{"formula": "InGaAt6", "sg": "C2", "xc": "rVV10", "remark": "doubtful: the gap is so narrow that the bands may be inverted", "directionally averaged hole effective mass (harmonic mean) [m0]": 0.972}
{"formula": "Zn3Cd3SeTe5", "sg": "No. 156", "case": "at 1.5 GPa", "xc": "r²SCAN", "cell parameter a [Å]": 4.360, "lattice constant c [Å]": 21.79, "density [g/cm³]": 5.788, "mean nearest-neighbor separation [Å]": 2.652}
{"formula": "Ga2In5Sb3As4", "sg": "No. 160", "case": "uniaxially strained by -3.6% along [0001], zero transverse strain", "xc": "r²SCAN", "remark": "without LO-TO splitting", "highest-frequency Γ mode without LO–TO splitting [cm^-1]": 261}
{"formula": "Ti3C2", "sg": "P-3m1", "xc": "r²SCAN", "formation energy from the elements [eV atom⁻¹]": -0.90}
{"formula": "Sm2SbO2", "sg": "No. 139", "xc": "GGA-PBEsol", "mean atomic volume [Å^3/atom]": 20.2}
{"formula": "CaLaCuGa", "sg": "F-43m", "xc": "PET-MAD-S 1.6 (machine-learned potential)", "Voigt–Reuss–Hill shear modulus [GPa]": 23.31, "Young's modulus E in the Hill approximation [GPa]": 59.95, "elastic tensor component C11 [GPa]": 69.06, "elastic tensor component C12 [GPa]": 35.42, "elastic tensor component C44 [GPa]": 29.01, "Voigt-Reuss-Hill Poisson ratio ν_VRH": 0.286}
{"formula": "Nb4C2PS", "sg": "No. 187", "xc": "GGA-PBEsol", "softest optical mode frequency at q = 0 (negative if unstable) [cm^-1]": 106.6, "phonon-limited basal-plane resistivity at 300 K [μΩ·cm]": 27.14, "phonon contribution to the c-axis resistivity at 300 K [μΩ·cm]": 48.22, "λ_ep": 0.739, "300 K electron mean free path [nm]": 4.313}
{"formula": "MgK2SiS4", "sg": "No. 121", "xc": "AM05", "softest optical mode frequency at q = 0 (negative if unstable) [cm^-1]": 74.02}
{"formula": "15R-ZnS", "case": "[1-100] axis strained uniaxially by -3%", "xc": "LDA", "calculated energy band gap [eV]": 2.34, "lab value": "unstrained ZnS (sphalerite, F-43m): band gap 3.6 eV"}
{"formula": "ZnHgSeS", "sg": "No. 9", "case": "uniaxially strained by +2.4% along [010], zero transverse strain", "xc": "GGA-PBEsol", "remark": "without LO-TO splitting", "highest-frequency Γ mode without LO–TO splitting [cm^-1]": 294}
{"formula": "InAl2YO6", "sg": "No. 148", "xc": "SevenNet-l3i5 (machine-learned potential)", "mean atomic volume [Å^3/atom]": 12.5}
{"formula": "InSb-I", "case": "at 2 GPa", "xc": "GGA-PBEsol", "lattice thermal conductivity (κ_xx + κ_yy + κ_zz)/3 at 300 K [W m-1 K-1]": 13.11, "isotropic average of the lattice thermal conductivity tensor at 300 K in the absence of isotopic disorder [W m-1 K-1]": 13.19, "lab value": "InSb (F-43m) at ambient pressure: thermal conductivity 0.18 W/(cm K) (300 K)"}
{"formula": "InTi2HfC", "sg": "No. 123", "xc": "vdW-DF2", "mean atomic volume [Å^3/atom]": 17.2}
{"formula": "KNa2P", "sg": "Pmmn", "case": "+1.5% biaxial strain in the (001) plane, other dimensions held", "xc": "r²SCAN", "calculated direct band gap [eV]": 0.682}
{"formula": "CrSi2", "sg": "No. 70", "xc": "GGA-PBEsol", "mean atomic volume [Å^3/atom]": 11.6, "lab value": "CrSi2 (P6422): volume 12.02 Å³/atom (diffraction)"}
{"formula": "VZr5C6", "sg": "No. 164", "case": "lattice fixed to that of Ta5VC6", "xc": "r2SCAN-L", "DOS within ~0.4 eV of E_F [states/eV per atom]": 0.248}